Computed values

In2TeSe (space group Cm)
functional: PET-OMat-S+D3(BJ) (machine-learned potential)
formation energy: -0.38 eV per atom

Ta5NbC6 (space group Pmmm)
functional: LDA
remark: doubtful: it includes the strain energy of another functional's geometry
formation energy: -0.72 eV per atom

Ag3Bi2SbTe6 (space group P-3m1)
functional: PBE
formation energy: -0.13 eV per atom

HfCo2NiSi4 (space group Pm)
functional: PBE
formation energy: -0.37 eV per atom

IrAl (space group R-3m)
functional: PBE
remark: doubtful: it includes the strain energy of another functional's geometry
formation energy: -0.59 eV per atom
measured: IrAl (Pm-3m): formation enthalpy -185.5 kJ/mol (powder, direct synthesis calorimetry)

BaAl2SnO6 (space group R32)
functional: SevenNet-0+D3(BJ) (machine-learned potential)
formation energy: -2.45 eV per atom

CoGa3 (space group P42/mnm)
functional: SevenNet-l3i5 (machine-learned potential)
formation energy: -0.28 eV per atom
measured: formation enthalpy -118 kJ/mol (give or take 0.023, by high-temperature direct synthesis calorimetry)

Bi4S3Te3 (space group C2/m)
functional: r2SCAN+D4
remark: doubtful: it includes the strain energy of another functional's geometry
formation energy: -0.32 eV per atom

Ba2TiTaO6 (space group P4/mmm)
functional: PBE
formation energy: -2.99 eV per atom

Mg16GdGa12 (space group I-43m)
functional: PBE+U
formation energy: -0.17 eV per atom

CaPbZr2O6 (space group P4/mmm)
functional: PBE
formation energy: -2.77 eV per atom

Co2CuAl2 (space group R-3m)
functional: PET-OMat-S (machine-learned potential)
formation energy: 0.02 eV per atom

TaNbCo4 (space group F-43m), spins ferromagnetic
functional: SCAN
remark: doubtful: it includes the strain energy of another functional's geometry
formation energy: -0.10 eV per atom

TaRuO4 (space group Pmmm)
functional: r2SCAN
formation energy: -2.11 eV per atom

CsAlBrF2 (space group Imm2)
functional: PET-MAD-S 1.6 (machine-learned potential)
formation energy: -2.60 eV per atom

GeSi3O8 (space group C2)
functional: LDA
formation energy: -2.82 eV per atom